Calculated properties

HSE06 run on willemite-II N4Si3, neutral silicon vacancy, 28-atom supercell finished: calculated widest gap near the Fermi level = 3.151 eV, calculated gap between filled and empty levels = 1.404 eV, net spin moment of the cell = 4 μB, largest spin moment on one atom = 0.521 μB [expt.: undoped N4Si3 (amorphous): band gap 4.8 eV (photoelectron spectroscopy)]
PBEsol run on monoclinic ordered Sc0.6In0.4N in C2/m, titanium substituting for scandium (site 1 of 2), 16.7% Ti doping (remark: doubtful: the moment doesn't fit the electron count, so bands are partly filled on this k-mesh) finished: calculated widest gap near the Fermi level = 1.157 eV, calculated gap between filled and empty levels = 0.000 eV
HSE06@PBE run on monoclinic ordered In0.4Al0.6Sb in Cm, gallium substituting for indium (site 1 of 2), 1 out of 6 finished: calculated widest gap near the Fermi level = 0.961 eV, calculated gap between filled and empty levels = 0.961 eV
GFN1-xTB (tight binding) run on hexagonal ordered W0.25Mo0.75Se2 in P-6m2, neutral interstitial selenium, 36-atom supercell finished: calculated widest gap near the Fermi level = 0.708 eV, calculated gap between filled and empty levels = 0.708 eV
PBE0 run on hexagonal C2SiTi in P63mc finished: calculated widest gap near the Fermi level = 2.720 eV, calculated gap between filled and empty levels = 2.720 eV
rev-vdW-DF2 run on trigonal ordered MoSe0.25Te1.75 in P3m1 finished: calculated widest gap near the Fermi level = 0.458 eV, calculated gap between filled and empty levels = 0.458 eV
PBEsol run on monoclinic AsGa3In4P6 in Cm, neutral indium vacancy (site 2 of 4), 28-atom supercell finished: calculated widest gap near the Fermi level = 0.665 eV, calculated gap between filled and empty levels = 0.000 eV
HSE06@PBE run on hexagonal Cl3La finished: calculated widest gap near the Fermi level = 6.594 eV, calculated gap between filled and empty levels = 6.594 eV [expt.: band gap 7.0 eV]